ordered Mg0.5Zn0.5SiO3 (space group C2/c) was studied in SevenNet-0 (machine-learned potential), where its lowest optical phonon at the zone centre (negative if imaginary) equals 13.01 cm⁻¹.
Within SCAN, GdCo5 (space group P6/mmm) is found to have a net magnetic moment of 2.5 μB per atom. Experimentally, it has a saturation moment per atom of 0.2283 μB (low-temperature experimental moment).
chromium ditelluride (CrTe2) (space group Pa-3) (treated as non-magnetic) was studied in revPBE (remark: doubtful: it includes the strain energy of another functional's geometry), where its energy relative to the ferromagnetic start equals 973.6 meV per Cr atom.
Within DFT-r2SCAN, Be2Zn3S4Se (space group R3m) (under uniaxial strain of +1.6% in the [11-20] direction) is found to have a computed band gap of 3.3 eV.
Within PET-OMat-S (machine-learned potential), ordered NiPdGe0.5Si1.5 (space group Pm) is found to have a formation energy of -0.4 eV per atom.
Within rVV10, ordered Sn0.5Ge0.5S2 (space group P-3m1) is found to have a formation energy of -0.4 eV per atom.
Within DFT-r2SCAN, Ba3HfSn2O9 (space group P4/mmm) is found to have a density of 7.554 g/cm³, a mean distance to the nearest neighbour of 2.240 Å, a lattice constant a of 4.151 Å, a lattice constant c of 12.40 Å and a mean distance from the Sn site to its 5 nearest neighbours of 2.070 Å.
Within DFT-PBEsol, t-tellurium (under uniaxial strain of -1.2% in the [1-100] direction) is found to have a mean transverse strain of 0.321 %.
Si3GeSn2 (space group Imm2) (under uniaxial strain of +3% in the [010] direction) was studied in DFT-PBEsol, where its volume equals 25 Å³ per atom.
Within DFT-r2SCAN, ordered Hg0.5Zn0.5Se (space group P3m1) (+1.6% isotropic strain within the (10-10) plane) is found to have a lattice constant c of 7.041 Å, a density of 6.656 g/cm³, a mean distance to the nearest neighbour of 2.524 Å, a shortest distance from Se to its first shell of neighbours of 2.465 Å, a longest distance from Se to its first shell of neighbours of 2.664 Å and a strain normal to the (10-10) plane of -1.589 %.
Within SevenNet-0 (machine-learned potential), GdLuO3 (space group P3m1) (remark: without LO-TO splitting) is found to have a highest zone-center phonon frequency of 507 cm⁻¹.
ordered Mg0.5Cd0.5Cu2SiSe4 (space group Pm) was studied in DFT-PBEsol, where its formation energy equals -0.4 eV per atom.
LiBiO3 (space group R-3c) (at 4 GPa) was studied in DFT-PBEsol, where its computed smallest direct gap equals 0.939 eV. As measured, LiBiO3 (Pccn) at ambient pressure has an optical gap of 1.63 eV (diffuse reflectance).
HfNbCN (space group C2) was studied in r2SCAN+D3(BJ), where its formation energy equals -1.3 eV per atom.
W2Ta3 (space group Fmmm) (under uniaxial strain of -3% in the [100] direction) was studied in DFT-PBEsol, where its volume equals 17 Å³ per atom.
lanthanum scandate (LaScO3) (space group P-3m1) was studied in mBJ, where its mean electron effective mass equals 1.96 electron masses.